First-principles data

With HSE, we obtain for wurtzite BP (shear strain of +4.5% between the [1-100] and [11-20] directions) an electron effective mass of 0.30 electron masses. In experiments on unstrained BP (zincblende, F-43m), the electron mass is 0.67 m_e (300 K).
Calculations on NiPt6In intermetallic (P4/mmm) (-1% (100) biaxial strain) with r²SCAN yield a lattice constant c of 7.770 Å, a density of 18.43 g/cm³, a mean distance to the nearest neighbour of 2.714 Å, a shortest distance from In to its first shell of neighbours of 2.792 Å, a longest distance from In to its first shell of neighbours of 2.847 Å and a strain normal to the (100) plane of 1.373 %.
With r²SCAN, we obtain for the lead gallium tantalum oxide Pb4GaTaO8 (Cmmm) (at a pressure of 4 GPa) a lattice constant a of 5.522 Å, a lattice constant b of 12.85 Å, a lattice constant c of 5.517 Å, a density of 10.24 g/cm³, a mean distance to the nearest neighbour of 2.114 Å and a shortest distance from Pb to its first shell of neighbours of 2.389 Å.
With r²SCAN, we obtain for Nb6GaAl (P-6m2) a volume of 17.4 Å³ per atom.
Calculations on the copper bismuth platinum oxide CuBi2PtO6 (R3) with PBEsol+DMFT yield a largest lasting moment of a d shell in the paramagnet of 0.906 μB and a largest instantaneous moment of a d shell of 0.973 μB.
Calculations on the thallium lithium bismuth chloride TlLi2BiCl6 (R-3) with SevenNet-0 (machine-learned potential) yield an elastic constant C44 of 5.49 GPa, a Poisson's ratio (Hill average) of 0.313, a longitudinal speed of sound in a polycrystal of 2.685 km/s, a transverse speed of sound in a polycrystal of 1.400 km/s and an elastic Debye temperature of 150.4 K.
Calculations on Mn3Pd7 (C2/m) (spins alternating (010) planes) with GGA-PBEsol yield a density of 10.57 g/cm³ and a mean distance to the nearest neighbour of 2.678 Å.
With r²SCAN, we obtain for In2Sc2P3F3 (C2) (uniaxial strain ε = -1.5% along [010]) a hole mass (harmonic mean over directions) of 1.389 m_e, an energy relative to the unstrained cell of 0.602 meV/atom and a uniaxial stress, positive in tension of -0.592 GPa.
Calculations on the gallium bismuth telluride Ga3BiTe2 (I4/mmm) with r²SCAN yield a volume of 25.5 Å³ per atom.
Calculations on stannite SnHgCu2S4 (-3% (001) biaxial strain) with HSE yield a computed band gap of 0.82 eV. When unstrained SnHgCu2S4 (I-42m) is measured, the band gap is 0.9 eV (powder, diffuse reflectance).
Calculations on AuRhO2 (P63/mmc) with GGA-PBEsol yield a shear modulus (Hill average) of 46.94 GPa, a Young's modulus (Hill average) of 129.9 GPa, an elastic constant C11 of 241.5 GPa, an elastic constant C12 of 124.7 GPa and an elastic constant C13 of 161.1 GPa.
With PET-OMat-S+D3(BJ) (machine-learned potential), we obtain for SnF4 (C2/c) (at 1 GPa) a volume of 11.8 Å³ per atom. In experiments on SnF4 (I4/mmm) at ambient pressure, the volume is 13.01 Å³/atom (diffraction).
Calculations on the zinc arsenide ZnAs2 (Pa-3) with LDA yield a density of states within about 0.4 eV of the Fermi level of 0.523 states/eV per atom.
With PET-OMat-S (machine-learned potential), we obtain for Y2CoCuO6 (R-3) a volume of 10.8 Å³ per atom.
Calculations on the bismuth ruthenium titanium oxide Bi2RuTiO6 (C2/m) (at a pressure of 4 GPa) with r²SCAN yield a density of states within about 0.2 eV of the Fermi level of 0.300 states/eV per atom.
With GGA-PBEsol, we obtain for AuTi4C2As (P-6m2) (uniaxial strain ε = +3% along [11-20]) a density of states within about 0.2 eV of the Fermi level of 0.633 states/eV per atom, an energy relative to the unstrained cell of 3.681 meV/atom and a uniaxial stress, positive in tension of 4.078 GPa.
Calculations on Co2Ni3Al3 (Amm2) with GGA-PBEsol yield a density of states within about 0.2 eV of the Fermi level of 0.687 states/eV per atom, a spin polarisation near the Fermi level of -52.59 % and a largest spin moment on one atom of 0.753 μB.
With GGA-PBEsol, we obtain for the indium gold antimonide InAu2Sb (P21/m) (P21/m ordering, 60% unlike pairs) (remark: doubtful) an energy relative to the Pm order of 5.049 meV/atom.
Calculations on Cu5NiSn2 intermetallic (R3m) with LDA yield a density of states within about 0.2 eV of the Fermi level of 0.309 states/eV per atom.
Calculations on FePb intermetallic (P6/mmm) (ferromagnetic alignment) with WC yield a magnetic moment of 1.21 μB per atom.
Calculations on the lanthanum tin nitride La3SnN2 (I4/mmm) (at a pressure of 2 GPa) with PET-OMAD-S (machine-learned potential) yield a volume of 23.6 Å³ per atom.
Calculations on the strontium platinum oxide SrPt2O6 (P-31m) with GGA-PBEsol yield a volume of 14.0 Å³ per atom.
Calculations on GeSi5 (P-3m1) (uniaxial strain ε = -1% along [0001]) with r²SCAN (remark: without LO-TO splitting) yield a highest zone-center phonon of 519 cm⁻¹.
With r²SCAN, we obtain for ZnGeP2 (Fdd2) a median energy of the optical transitions of 4.476 eV.